First-principles data

compound; space group; case; theory; remark; result; lab value
Ba3Sr3Ge2S2; P-4m2, no. 115; fixed Ba3Sr3Pb2S2 cell; PBE; -; "mean distance to the nearest neighbour 3.132 Å; mean distance from the Ge site to its 12 nearest neighbours 4.168 Å"; -
AgGaOTe; R3m; at 2 GPa; PBEsol; -; density of states within about 0.2 eV of the Fermi level 0.302 states/eV per atom; -
Hf3Nb2CN4; R-3m, no. 166; +1.8% shear deformation between [1-100] and [0001]; PET-OMAD-S (machine-learned potential); -; "energy relative to the unstrained cell 2.132 meV/atom; shear stress 3.434 GPa"; -
SrBaRu2O6; P4/mmm, no. 123; (001) in-plane biaxial strain of -0.5%; PBEsol; doubtful; energy relative to the unstrained cell 0.940 meV/atom; -
Li8PbGeO8; Amm2, no. 38; -; PBE; -; "density 4.029 g/cm³; mean distance to the nearest neighbour 1.909 Å; lattice constant a 6.349 Å; lattice constant b 8.131 Å; lattice constant c 7.397 Å; mean distance from the Pb site to its 4 nearest neighbours 2.092 Å"; -
AuCu3-type LuGa3; -; -; PBEsol; -; "lattice constant a 4.144 Å; density 8.965 g/cm³; mean distance to the nearest neighbour 2.930 Å"; a = 4.169 Å (diffraction)
KCo2Nb3O10; P4/mmm, no. 123; -; r²SCAN; -; net magnetic moment 0.4 μB/atom; -
Ge5Si3; Pmm2, no. 25; ε_[100] = -1.5%, uniaxial; Tersoff (force field); -; volume 21 Å³/atom; -
Li2FeNi3O8; R-3m, no. 166; -; PBEsol; doubtful; volume 9 Å³/atom; -
CsCl-type IrAl; -; -; PBE; doubtful; density of states within about 0.2 eV of the Fermi level 0.252 states/eV per atom; -
PtNiSi2; Pmc2_1, no. 26; -; SevenNet-l3i5 (machine-learned potential); -; volume 14 Å³/atom; -
HfWO5; Pmn2_1, no. 31; ε_[001] = -0.5%, uniaxial; r²SCAN; -; "longest distance from W to its first shell of neighbours 2.167 Å; mean transverse strain 0.160 %"; -
BaCaZr2O6; Pm, no. 6; -; SevenNet-l3i5 (machine-learned potential); -; "shear modulus (Hill average) 42.36 GPa; Young's modulus (Hill average) 114.1 GPa; Poisson's ratio (Hill average) 0.347; longitudinal speed of sound in a polycrystal 6.011 km/s; transverse speed of sound in a polycrystal 2.911 km/s; elastic Debye temperature 393.7 K"; -
HfPtSi; F-43m; -; r²SCAN; -; hole mass (harmonic mean over directions) 0.421 m_e; -
simple cubic germanium; -; -; PBE; -; "density of states within about 0.4 eV of the Fermi level 0.480 states/eV per atom; highest zone-centre vibration of the computed cell 135.8 cm⁻¹"; -
CuScPCl; R3m, no. 160; fixed CuScAsCl cell; r2SCAN+D3(BJ)-ATM; doubtful; density of states within about 0.2 eV of the Fermi level 0.573 states/eV per atom; -